Calculated properties

compound  symmetry  case  functional  remark  result  experimental value
wurtzite GaN  P63mc  W substituting for Ga, under +0.75% of biaxial strain in the (0001) plane, 1 in 18  PET-OMat-S (machine-learned potential)  -  substitution energy 3.7 eV  -
tetragonal perovskite barium metatitanate  -  -  PBE  -  volume 14 Å³/atom  volume 12.86 Å³/atom (diffraction)
PtNi2  -  thin film exposing the (001) face, about 12 Å thick ({110} on the underlying cubic axes)  PBE  -  density of states within about 0.2 eV of the Fermi level 1.633 states/eV per atom; spin polarisation near the Fermi level -67.04 %; largest spin moment on one atom 0.811 μB  -
SnPbSSe  -  neutral Pb-on-Se antisite defect (Pb_Se) in a sheet, 36-atom cell, from the pure elements  r²SCAN  doubtful: it includes the strain energy of another functional's geometry  formation energy 3.1 eV  -